crystal	symmetry	system	method	volume [Å³ per atom]	experiment
Mo2Si2O7	C2/m, #12	-	r2SCAN+U	11.8	-
Cs4SnTe4	I-42m, #121	-	r2SCAN+rVV10	49.8	-
Na5V3F14	P4/mnc	-	r2SCAN+U	12.5	-
lithium chloride (LiCl)	I-43d, #220	-	r2SCAN+rVV10	19.6	LiCl (Fm-3m): volume 17.00 Å³/atom (diffraction)
Sc8FeRu3Cd4	Pm-3m, #221	-	r²SCAN	18.7	-
Sr3FeSbO7	I4mm, #107	-	r2SCAN+U	13.7	-
Hf3Te5	C2/c, #15	-	r2SCAN+rVV10	28.6	-
Cu2Ga2TaSe5	Cm	-	r2SCAN+rVV10	21.4	-
BiNb2O7	Pc, #7	-	r2SCAN+rVV10	12.5	-
BaYAuTe2Se	Cmcm	-	r2SCAN+rVV10	29.6	-
Sb2S	P-3m1, #164	-	r2SCAN+D4	27.7	-
Ti2AsF	Pc, #7	-	r2SCAN+rVV10	15.1	-
CsTi3Te3	P6_3/m, #176	-	r²SCAN	32.1	-
Mo3N4	Pbcn, #60	-	r²SCAN	10.7	-
TbZrVO6	P2/c, #13	spin-paired calculation	r²SCAN	13.7	-
MnZr3N5	C2/m, #12	-	r²SCAN	11.5	-
Cr2Be17	R-3m	no spin	r²SCAN	8.2	-
Cu2CoSe3	Cm, #8	-	r2SCAN+rVV10	19.1	-
Zn3ZrS5	Pmc21	-	r2SCAN+rVV10	20.7	-
magnesium thioaluminate (MgAl2S4)	Pnma, #62	-	r2SCANh	19.1	volume 19.10 Å³/atom (diffraction)
NiPd3Se	P2_1, #4	-	r²SCAN	14.8	-
iron(III) tantalate (FeTaO4)	P-1, #2	-	r2SCAN+U+rVV10	10.4	-
Cu2MgSiTe4	Pmn2_1, #31	-	r2SCAN+rVV10	27.4	-
RbTlI2Br2	Pnna, #52	-	HSE06	46.7	-
Ni2TiS4	Imma	-	r²SCAN	16.8	-
FeMo4S8	P3m1	-	PBEsol	16.8	-
NbAl2C3	P-3m1, #164	-	r2SCAN+rVV10	11.2	-
Y2FeS5	I4/mmm	-	r2SCAN+rVV10	19.0	-
Ca4HfAs4	Cm, #8	-	r²SCAN	25.9	-
WReCo2B2	Pmn21	-	r²SCAN	9.9	-
Ag2HfVO5	Pbcn, #60	-	r2SCAN+U	16.3	-
YNiRuIrPdZn	P4/nmm, #129	-	r²SCAN	16.2	-